In the lab, GdSi (Pnma) shows a volume of 22.12 Å³/atom (diffraction). At the r²SCAN+D4 level, orthorhombic gadolinium monosilicide (Pnma) shows a cell volume per atom of 22.1 Å^3/atom.
As measured, ZnTe (F-43m) has a volume of 28.22 Å³/atom (diffraction). At the DFT (r2SCAN) level, zinc telluride shows a cell volume per atom of 28.6 Å^3/atom.
When CuWO4 (P-1) is measured, the volume is 11.10 Å³/atom (diffraction). At the RPBE level, triclinic copper tungstate (P1̄) (remark: it relaxed far from the starting structure) shows a cell volume per atom of 13.6 Å^3/atom.
When AgF (Fm-3m) is measured, the volume is 14.89 Å³/atom (diffraction). According to optB86b-vdW, NaCl-type silver(I) fluoride has a cell volume per atom of 15.1 Å^3/atom.
Measurements on MnS (Fm-3m) find a volume of 17.82 Å³/atom (diffraction). At the B3LYP level, alpha-MnS (Fm-3m) shows a cell volume per atom of 18.3 Å^3/atom.
In the lab, CrCl2 (Pnnm) shows a volume of 23.00 Å³/atom (diffraction). According to PBE0, orthorhombic chromium(II) chloride (Pnnm) has a cell volume per atom of 25.0 Å^3/atom.
Measurements on AlCl3 (C2/m) find a volume of 22.09 Å³/atom (diffraction). At the BEEF-vdW level, monoclinic aluminium chloride (C2/m) shows a cell volume per atom of 24.1 Å^3/atom.
In experiments on Ag3CuS2 (I41/amd), the volume is 18.41 Å³/atom (diffraction). According to SCAN, jalpaite (Ag₃CuS₂) has a cell volume per atom of 18.1 Å^3/atom.
In the lab, Ca2Mg5Si8O22(OH)2 (C2/m) shows a volume of 11.03 Å³/atom (diffraction). At the PBE0 level, monoclinic Ca₂Mg₅Si₈O₂₂(OH)₂ (C2/m) shows a cell volume per atom of 11.2 Å^3/atom.
Experiment gives HfV2 (Fd-3m) a volume of 16.97 Å³/atom (diffraction). According to PET-OMATPES (a learned potential that was trained on r²SCAN), at its own relaxed structure and not DFT's, C15 HfV₂ (Fd3̄m) (remark: in space group I4_1/amd) has a cell volume per atom of 16.6 Å^3/atom.
When TlInTe2 (I4/mcm) is measured, the volume is 32.28 Å³/atom (diffraction). At the MS2 level, TlSe-type thallium indium ditelluride shows a cell volume per atom of 32.0 Å^3/atom.
Experiment gives CaMgSi2O6 (C2/c) a volume of 10.93 Å³/atom (10 K, diffraction). At the DFT (r2SCAN) level, diopside (calcium magnesium metasilicate) (C2/c) shows a cell volume per atom of 11.0 Å^3/atom.
When MgS (Fm-3m) is measured, the volume is 17.61 Å³/atom (diffraction). According to AM05, rock-salt magnesium sulfide has a cell volume per atom of 17.5 Å^3/atom.
Experimentally, ScIr (Pm-3m) has a volume of 16.48 Å³/atom (diffraction). According to AM05, CsCl-type ScIr has a cell volume per atom of 16.2 Å^3/atom.
Experimentally, PtHg (P4/mmm) has a volume of 16.88 Å³/atom (diffraction). At the hybrid DFT (HSE06) level, L10 PtHg shows a cell volume per atom of 17.5 Å^3/atom.
In experiments on SnGeS3 (P21/c), the volume is 24.47 Å³/atom (diffraction). At the DFT (r2SCAN) level, monoclinic SnGeS₃ (P2₁/c) shows a cell volume per atom of 26.7 Å^3/atom.